Calculated properties

compound; space group; case; functional; calculated energy band gap [eV]; observed
CdPtNiZn; I4̄m2; -; HSE12; 0.00; -
Hg₃Ga₃Te₂SeI₃; P31m; -; HSE06+D3; 1.54; -
BaSnN₂; P4/nmm; -; r2SCAN meta-GGA; 0.34; -
Nb₂Pd₂LiAg; Amm2; -; r2SCAN meta-GGA; 0.00; -
WTiZr₂S₈; C2/m; -; HSE06 hybrid DFT; 0.00; -
Sr₃CaNi₄C₄; I4̄2m; -; HSE06 hybrid DFT; 0.00; -
In₂AlAsSb₂; P3m1; -; HSE06 hybrid DFT; 0.17; -
chalcopyrite ZnSiN₂; -; biaxial ε_∥ = +1%, (110) plane; r2SCAN0; 5.67; -
NaC2S2; C2/m; -; HSE06 hybrid DFT; 1.82; -
Nb2Al; I4/mmm; -; r2SCAN-L; 0.00; Nb2Al (P42/mnm): band gap 0 eV (a metal, no gap)
Mo₅Pt₃; Cmmm; in the unit cell of Nb₅Pt₃; optB88-vdW; 0.00; -
KAgTe; P6̄m2; -; HSE06 hybrid DFT; 1.14; -
CsYHgBr6; P312; -; evGW@r2SCAN; 5.13; -
ZrTi₂Pt₃Si₃; P3m1; biaxial ε_∥ = +2%, (0001) plane; HSE06 hybrid DFT; 1.58; -
Mg₂PH; R3̄m; -; HSE06 hybrid DFT; 0.00; -
LaPt₃Al₂; P6/mmm; [0001], [112̄0] shear strain component = +6.75%; HSE12s; 0.00; -
B2 TiRu; Pm3̄m; under uniaxial strain of -1.5% in the [111] direction; OFR2; 0.00; unstrained TiRu (B2, Pm-3m): band gap 0 eV (a metal, no gap)
ZrGa₂Al; P4/mmm; -; MS-B86bl; 0.00; -
BaYCa2Pt; P4/mmm; -; r2SCAN meta-GGA; 0.00; -
LiNbO3; P-1; -; HSE06 hybrid DFT; 5.13; LiNbO3 (R3c): optical gap 3.91 eV (UV absorption edge at an absorption coefficient of 20 cm-1)
MoTaC₂; P6₃/mmc; in the unit cell of MoVC₂; HSE06 hybrid DFT; 0.00; -
Ba₂Pt₂Zn; Immm; -; HSE03; 0.00; -
Y₂PtAg; Amm2; -; HSEsol; 0.00; -
KInSe₂; I4̄m2; -; HSE06 hybrid DFT; 1.83; KInSe2 (C2/c): band gap 2.71 eV (film, UV/visible spectroscopy)
Pb6Se5; C2/m; -; HSE06 hybrid DFT; 0.00; -
VGaCo2; P4/mmm; -; LAK; 0.00; -
LiScRhAs; F-43m; -; r2SCAN50; 2.87; -
Sc₄Cu₃; R3̄m; -; HSE06 hybrid DFT; 0.00; -
CuInC₄N₄; P4̄3m; -; TPSS; 3.24; -
KNa₂Au₃Sb₂; R3̄m; -; HSE06 hybrid DFT; 0.53; -
Ag₃ScCl₆; R3̄; -; M06-2X; 7.26; -
Sr₂CaLaIr; P4/mmm; -; r2SCAN-L; 0.00; -